Calculated properties

We ran MACE-MPA-0 (machine-learned potential) on ordered WGe0.2Si1.8 (space group Fmm2) (biaxial ε∥ = -3%, (001) plane) and found that its total energy per atom referenced to zero strain is 52.84 meV atom⁻¹ and its average in-plane stress (tensile positive) is -21.59 GPa.

When Hf2Ge2PI (space group P4mm) is calculated with DFT (r2SCAN) (remark: doubtful), the DOS near EF (about ±0.2 eV) is 0.138 states/eV per atom.

We ran DFT (PBEsol) on SrCuMnAs2 (space group I-4m2) and found that its enthalpy of formation is -0.5 eV atom⁻¹.

When Ba2TiRuO6 (space group Fm-3m) is calculated with DFT (PBE), the mass per unit volume is 6.593 g/cm^3, the ⟨dNN⟩ is 2.175 angstrom, the a is 8.059 angstrom and the mean Ba-site bond distance (CN = 12) is 2.849 angstrom.

When WTaC2 (space group R-3m) is calculated with DFT (LDA), the mass per unit volume is 15.41 g/cm^3, the ⟨dNN⟩ is 2.183 angstrom, the a is 3.097 angstrom, the c lattice constant is 15.14 angstrom and the mean Ta-site bond distance (CN = 6) is 2.199 angstrom.

We ran DFT (PBE) on MnP-type NiSi (space group Pnma) (under uniaxial strain of +1% in the [001] direction) and found that its DOS near EF (about ±0.2 eV) is 0.300 states/eV per atom, its total energy per atom referenced to zero strain is 0.609 meV atom⁻¹ and its uniaxial stress (tension positive) is 1.307 GPa.

When cubic K3Sb (at p = 1 GPa) is calculated with DFT (PBEsol) (remark: without LO-TO splitting), the highest Γ-point phonon frequency is 126 cm-1.

We ran MACE-MPA-0 (machine-learned potential) on PdTe2 (space group Pa-3) (at 2 GPa) and found that its volume is 24 A^3/atom. Experiment gives PdTe2 (P-3m1) at ambient pressure a volume of 23.90 Å³/atom (113 K, diffraction).